Calculated properties

RPA@r²SCAN gives Ti2Rh2SbAs (No. 115) a formation energy from the elements of -0.9 eV atom⁻¹.
B3LYP+SOC gives Na2PbSnCl6 (R3) an incompressibility of 8 GPa.
r²SCAN+D4 predicts that SrCaNCl (No. 186) has a static relative permittivity of 13.
GGA-PBEsol predicts that In3Al3N2As4 (No. 156) has a formation energy from the elements of -0.2 eV atom⁻¹.
DFT-LDA predicts that ZnAl2Te4 (P-42m) has a volume per atom of 29 Å3/atom.
r2SCAN meta-GGA predicts that Ca2CdO3 (No. 71) has a unit cell dimension a of 3.244 angstrom, a b-axis lattice constant of 4.079 angstrom, a c lattice constant of 12.99 angstrom, a density of 4.647 g/cm³ and a mean nearest-neighbour distance of 2.161 angstrom.
GGA-PBEsol predicts that LaAg2Zn (No. 166) (in the SrAg2Zn lattice) has an in-plane ρ0 × λ (⊥ c) of 9.793 10⁻¹⁶ Ω m² and a c-axis resistivity–mean free path product of 20.33 10⁻¹⁶ Ω m².
DFT-LDA predicts that Ba3Sc2ZrO9 (No. 164) (+3% biaxial strain parallel to (11-20)) has a density of states N(E) averaged over approximately EF ± 0.4 eV of 0.812 states/eV per atom.
DFT-LDA predicts that Zn3Se2Te (No. 156) has a computed smallest direct gap of 0.318 eV.
DFT-LDA gives Ba2Sc2Ag2S4TeSe (Amm2) (remark: doubtful) a hole effective mass mh* harmonically averaged over directions of 0.591 m_e.
HSE06 hybrid DFT gives HfZnNiAl (No. 186) a density of states N(E) averaged over approximately EF ± 0.2 eV of 0.242 states/eV per atom.
r2SCAN meta-GGA gives hexagonal NbSi2 a volume per atom of 15 Å3/atom. Experiment gives it a volume of 14.60 Å³/atom (diffraction).
r2SCAN meta-GGA predicts that Ni3Ag (No. 12) has a density of 9.571 g/cm³, a mean nearest-neighbour distance of 2.474 angstrom and a mean interatomic distance between silver and its 12 nearest neighbouring atoms of 2.669 angstrom.
mBEEF gives SrPtP (No. 187) a density of states N(E) averaged over approximately EF ± 0.2 eV of 0.388 states/eV per atom and a ⟨vF⟩ of 7.009 10⁵ m/s.
GGA-PBEsol gives BaAgO2 (No. 63) (in the BaRhO2 lattice) a density of states N(E) averaged over approximately EF ± 0.2 eV of 0.632 states/eV per atom.
HSE06 hybrid DFT predicts that Mo8SiGe3 (P422) has a formation energy from the elements of 0.0 eV atom⁻¹.